* Li8CoSe6 (P63cm): PBE (remark: not the ground state; doubtful) magnetic moment per atom 0.24 μB per atom
* Fe5CoPtNi (P4/mmm): PBEsol magnetic moment per atom 1.91 μB per atom
* TiVO4 (No. 65), +2.4% biaxial strain in the (100) plane, other dimensions held: PBEsol magnetic moment per atom 0.17 μB per atom
* VNbO4 (Cmmm): HSEsol magnetic moment per atom 0.33 μB per atom
* HgCePd (No. 189): LDA (remark: doubtful) magnetic moment per atom 0.15 μB per atom
* LiCo6Ge6 (P6/mmm): PBE magnetic moment per atom 0.00 μB per atom
* Co22CdB6 (No. 225): PBE magnetic moment per atom 0.94 μB per atom
* HfTi2VO8 (No. 47), +5.4% shear strain between [010] and [001]: PBE magnetic moment per atom 0.08 μB per atom
* Fe3Pd5 (No. 6): PBEsol magnetic moment per atom 1.28 μB per atom
* RuAg (No. 65): PBE magnetic moment per atom 0.29 μB per atom
* AgCrSSe (No. 160), at 3 GPa: SCAN magnetic moment per atom 0.75 μB per atom
* Eu2Fe15Ga2C3 (R-3m): PBE+U magnetic moment per atom 0.74 μB per atom
* TaCrN2 (Pmm2): PW91 magnetic moment per atom 0.05 μB per atom
* Fe2P (diiron phosphide) (No. 225): PW91 magnetic moment per atom 0.67 μB per atom [experiment: Fe2P (P-62m): saturation moment per atom 0.98 μB (single crystal, 4.2 K, magnetization along the principal axes)]
* LiNiPO4 (Pnma): PBE+U magnetic moment per atom 0.00 μB per atom
* Mn3Co3Sn2 (No. 115), -2.4% biaxial strain in the (001) plane, other dimensions held: WC magnetic moment per atom 1.29 μB per atom
* SrFePbBi (No. 139): r2SCAN magnetic moment per atom 0.00 μB per atom
* MnPSe3 (manganese phosphorus triselenide) (No. 12): r2SCAN0 magnetic moment per atom 0.00 μB per atom
* antiperovskite tetracobalt nitride: PBE magnetic moment per atom 1.27 μB per atom
* Li2MnN2 (No. 164): AM05 magnetic moment per atom 0.60 μB per atom
* Fe3C2Ge (No. 194), on the lattice of Ti3C2Ge: PBEsol magnetic moment per atom 0.47 μB per atom
* CoAu2Cu (C2/m), at 3 GPa: PBEsol magnetic moment per atom 0.44 μB per atom
* Ca2OsGaO6 (No. 225): HSEsol (remark: not the ground state) magnetic moment per atom 0.30 μB per atom
* MoTa2VO8 (No. 8): revPBE magnetic moment per atom 0.25 μB per atom
* FeAu2Ni (P4/mmm): WC magnetic moment per atom 0.80 μB per atom
* KVS2 (R3m): r2SCAN magnetic moment per atom 0.50 μB per atom
* Ba2AsVO6 (No. 123): PBE magnetic moment per atom 0.02 μB per atom
* FeB (iron monoboride) (No. 62), spins ferromagnetic: PBE magnetic moment per atom 0.58 μB per atom [experiment: FeB (FeB type, Pnma): saturation moment per atom 0.56 μB (bulk magnetic measurements)]
* VSnS4 (No. 156), -1.5% biaxial strain in the (0001) plane: LDA magnetic moment per atom 0.17 μB per atom
* MnS (P63/mmc), -0.8% uniaxial strain along [11-20]: HSE03 magnetic moment per atom 0.00 μB per atom
* CoCu3Al3 (No. 160): LDA magnetic moment per atom 0.06 μB per atom
* LaNi2Sn2 (No. 129): PBE magnetic moment per atom 0.00 μB per atom